Crystal & Space group & Case & Functional & Mean atomic volume [A^3/atom] & lab value \\
\hline
Si3H3OBr7·H2O & P1 & - & r²SCAN+D4 & 24.1 & - \\
Cs2NiGeBr6 & No. 164 & - & r2SCAN meta-GGA & 33.4 & - \\
Tl7Ni2F11 & No. 139 & - & r²SCAN+U & 18.4 & - \\
CsTaS3 & No. 36 & - & r2SCAN meta-GGA & 30.9 & - \\
Cs3CoO3F & No. 11 & - & r²SCAN+rVV10 & 23.3 & - \\
MoF & I4/mmm & - & r²SCAN+U & 22.0 & - \\
antiperovskite K3AuO & - & - & DFT (PBE) & 30.0 & volume 28.78 Å³/atom (diffraction) \\
Ti9O & No. 12 & - & DFT (PBE) & 16.0 & - \\
SmCuS2 & No. 14 & - & DFT (PBE) & 19.6 & volume 19.29 Å³/atom (diffraction) \\
YNi2B2 & C2/c & no spin & r2SCAN meta-GGA & 12.0 & - \\
Ba3P14 & No. 1 & - & r²SCAN+rVV10 & 26.6 & Ba3P14 (P21/c): volume 24.94 Å³/atom (diffraction) \\
YSbOI & R3m & - & r2SCAN meta-GGA & 28.2 & - \\
Fe7Co7Si2 & No. 215 & - & r2SCAN meta-GGA & 11.2 & - \\
LuSb3O8 & No. 5 & - & r²SCAN+rVV10 & 12.4 & - \\
TiAl2 & Fd-3m & - & r2SCAN meta-GGA & 15.8 & TiAl2 (Cmmm): volume 16.09 Å³/atom (diffraction) \\
GdMg2Rh5B2 & No. 65 & - & r2SCAN meta-GGA & 13.8 & - \\
PrCo2Ni3 & Pmma & - & r2SCAN meta-GGA & 14.2 & - \\
Ca2NiSi2 & Cmcm & - & r2SCAN meta-GGA & 21.2 & - \\
Ba2PbTeO6 & C2/m & - & HSE06 hybrid DFT & 16.2 & - \\
NiSb2Si2O10 & No. 2 & - & r²SCAN+U & 12.0 & - \\
Rb2Mo4O13 & C2/m & - & r2SCAN meta-GGA & 15.1 & - \\
NdThOs3Si3 & No. 129 & - & r2SCAN meta-GGA & 18.6 & - \\
RbZn4P3 & No. 123 & - & r²SCAN+rVV10 & 20.2 & volume 20.74 Å³/atom (200 K, diffraction) \\
Na4Al3Si3O13 & C2 & - & r2SCAN meta-GGA & 14.4 & - \\